We ran r²SCAN on scandium titanium nitride (ScTi5N4) (P-1) and found that its G is 140 GPa and its Young's modulus E is 339 GPa.

When Y6Co2Zn intermetallic (Immm) is calculated with r²SCAN, the G is 28 GPa and the Young's modulus E is 71 GPa.

When Ta3Si4N9 (P-6m2) is calculated with r²SCAN, the G is 84 GPa and the Young's modulus E is 201 GPa.

We ran r2SCAN+rVV10 on SnGeSe2 (R3m) and found that its G is 22 GPa and its Young's modulus E is 55 GPa.

When CsYSc4Zr2N8 (R-3m) is calculated with GGA-PBEsol, the G is 107 GPa and the Young's modulus E is 264 GPa.

We ran r2SCAN+U on calcium vanadium oxide (CaV7O8) (Fm-3m) and found that its G is 96 GPa and its Young's modulus E is 244 GPa.

When potassium strontium manganese oxide (KSr5Mn6O18) (P63/mcm) is calculated with r²SCAN, the G is 78 GPa and the Young's modulus E is 196 GPa.

When Sr7Bi2S10 (C2) is calculated with r2SCAN+rVV10, the G is 26 GPa and the Young's modulus E is 66 GPa.

We ran GGA-PBEsol on Ni3Sn-type LaAl3 (P63/mmc) and found that its G is 41 GPa and its Young's modulus E is 102 GPa.

We ran r²SCAN on lanthanum iridium oxide (La6IrO12) (R-3) and found that its G is 52 GPa and its Young's modulus E is 138 GPa.

When AcZrO2N (Pnma) is calculated with GGA-PBEsol, the G is 96 GPa and the Young's modulus E is 244 GPa.

We ran r²SCAN on PbMgTeO6 (P-31c) and found that its G is 81 GPa and its Young's modulus E is 207 GPa.

When Bi8Ge6O23 (P1) is calculated with r2SCAN+rVV10, the G is 45 GPa and the Young's modulus E is 109 GPa.

We ran r2SCAN+U on rubidium silver iron fluoride (Rb2AgFeF6) (Fm-3m) and found that its G is 17 GPa and its Young's modulus E is 47 GPa.

When lithium tantalum tungsten oxide (LiTaWO6) (P-421m) is calculated with r²SCAN, the G is 71 GPa and the Young's modulus E is 179 GPa.

When Ru4Ir6Sb11Te9 (P1) is calculated with r2SCAN+rVV10, the G is 80 GPa and the Young's modulus E is 198 GPa.

When RaZn3O4 (P3121) is calculated with r2SCAN+rVV10, the G is 45 GPa and the Young's modulus E is 120 GPa.

When spinel ZnCo2O4 is calculated with r2SCAN+U, the G is 94 GPa and the Young's modulus E is 248 GPa.

We ran r²SCAN on RbAgCuVTe4 (Ama2) and found that its G is 6 GPa and its Young's modulus E is 17 GPa.

When LiInHf2S6 (I41/amd) is calculated with r2SCAN+rVV10, the G is 26 GPa and the Young's modulus E is 67 GPa.

When NiCu8Sn3 intermetallic (Cmcm) is calculated with r²SCAN, the G is 44 GPa and the Young's modulus E is 118 GPa.

When YRh3Be intermetallic (Pm-3m) is calculated with r²SCAN, the G is 78 GPa and the Young's modulus E is 202 GPa.

We ran r2SCAN+rVV10 on CaAl4O7 (C2/c) and found that its G is 48 GPa and its Young's modulus E is 128 GPa.

We ran r²SCAN on TaMnGa4Al2 intermetallic (P-4m2) and found that its G is 69 GPa and its Young's modulus E is 171 GPa.

When iridium zinc gallium arsenide (Ir8ZnGa5As) (P4mm) is calculated with r²SCAN, the G is 90 GPa and the Young's modulus E is 240 GPa.

When B2 RhGa is calculated with r²SCAN, the G is 77 GPa and the Young's modulus E is 206 GPa.

We ran r²SCAN on niobium gallium nitride (Nb8Ga3N4) (P-6m2) and found that its G is 95 GPa and its Young's modulus E is 247 GPa.

We ran r2SCAN+rVV10 on HgCdTeS (R3m) and found that its G is 13 GPa and its Young's modulus E is 37 GPa.

We ran r2SCAN+rVV10 on brucite (Mg(OH)2) and found that its G is 46 GPa and its Young's modulus E is 109 GPa. As measured, it has a shear modulus of 33.4 GPa (Brillouin elastic constants).

We ran GGA-PBEsol on titanium tantalum rhenium nitride (TiTa5Re10N24) (C2/m) and found that its G is 149 GPa and its Young's modulus E is 375 GPa.

When MnPO4 (C2/c) is calculated with r2SCAN+U, the G is 63 GPa and the Young's modulus E is 153 GPa.

When Sr4BeSb2Te2 (Pccm) is calculated with r2SCAN+rVV10, the G is 25 GPa and the Young's modulus E is 61 GPa.